{"compound": "orthorhombic Pd6CuZn2", "space_group": "Fmmm", "method": "DFT-PBEsol", "V/N [Å³ per atom]": 13.8}
{"compound": "tetragonal TiPd7", "space_group": "I4/mmm", "method": "N12", "V/N [Å³ per atom]": 14.7}
{"compound": "DyAgPb", "space_group": "P63mc", "method": "DFT (r2SCAN)", "V/N [Å³ per atom]": 25.2}
{"compound": "rhombohedral InAlTe2", "space_group": "R3m", "method": "PET-OMAD-S (machine-learned potential)", "V/N [Å³ per atom]": 27.3}
{"compound": "tetragonal Ru2Si3", "space_group": "P-4c2", "method": "DFT (r2SCAN)", "V/N [Å³ per atom]": 13.8, "experimental value": "volume 13.47 Å³/atom (diffraction)"}
{"compound": "monoclinic Cs2InBr3Cl2", "space_group": "Cm", "method": "DFT (r2SCAN)", "V/N [Å³ per atom]": 39.8}
{"compound": "Cd2Hg2SeS3", "space_group": "Cm", "method": "SevenNet-0+D3(BJ) (machine-learned potential)", "V/N [Å³ per atom]": 26.5}
{"compound": "monoclinic InGa2AlS6", "space_group": "C2/c", "method": "SevenNet-l3i5+D3(BJ) (machine-learned potential)", "V/N [Å³ per atom]": 20.2}
{"compound": "monoclinic Rb6Na2Au4Bi3Sb", "space_group": "Cm", "method": "hybrid DFT (HSE06)", "V/N [Å³ per atom]": 36.8}
{"compound": "L21 YAg2In", "method": "PET-OMat-S (machine-learned potential)", "V/N [Å³ per atom]": 21.4, "experimental value": "volume 20.66 Å³/atom (diffraction)"}
{"compound": "TaGe", "space_group": "P213", "method": "SevenNet-l3i5 (machine-learned potential)", "V/N [Å³ per atom]": 17.2}
{"compound": "Co2PtNi3Al6", "space_group": "P2/m", "method": "DFT (r2SCAN)", "V/N [Å³ per atom]": 12.2}
{"compound": "tetragonal MnPd4Al5", "space_group": "P4/mmm", "method": "DFT (r2SCAN)", "remark": "doubtful", "V/N [Å³ per atom]": 14.2}
{"compound": "Sb2SeTe2", "space_group": "P-1", "method": "MACE-MPA-0+D3(BJ) (machine-learned potential)", "V/N [Å³ per atom]": 29.8, "experimental value": "Sb2SeTe2 (R-3m): volume 30.32 Å³/atom (302 K, diffraction)"}
{"compound": "tetragonal Nb8In", "space_group": "I4/mmm", "method": "DFT (r2SCAN)", "V/N [Å³ per atom]": 18.5}
{"compound": "monoclinic Sr6SeTe5", "space_group": "C2/m", "method": "PET-MAD-S 1.6+D3(BJ) (machine-learned potential)", "V/N [Å³ per atom]": 35.6}
{"compound": "trigonal AlSiO3", "space_group": "P-31m", "method": "hybrid DFT (HSE06)", "V/N [Å³ per atom]": 10.7}
{"compound": "orthorhombic CdHg3S2Se2", "space_group": "Amm2", "method": "PET-MAD-S 1.6 (machine-learned potential)", "V/N [Å³ per atom]": 27.7}
{"compound": "tetragonal Fe4Rh5Zn", "space_group": "P4/mmm", "method": "PET-OMat-S (machine-learned potential)", "V/N [Å³ per atom]": 13.6}
{"compound": "tetragonal CsRbH2Cl4", "space_group": "I422", "method": "DFT-PBEsol", "V/N [Å³ per atom]": 27.6}
{"compound": "cubic NH4At", "space_group": "P-43m", "method": "hybrid DFT (HSE06)", "V/N [Å³ per atom]": 14.8}
{"compound": "tetragonal Sc3Ru2Cu", "space_group": "P4/mmm", "method": "PET-OMat-S (machine-learned potential)", "V/N [Å³ per atom]": 16.8}
{"compound": "tetragonal Ca3LaY4C16", "space_group": "I4mm", "method": "DFT-PBEsol", "V/N [Å³ per atom]": 14.4}
{"compound": "monoclinic LiBeN", "space_group": "P21/c", "method": "N12", "V/N [Å³ per atom]": 8.2, "experimental value": "volume 8.58 Å³/atom (diffraction)"}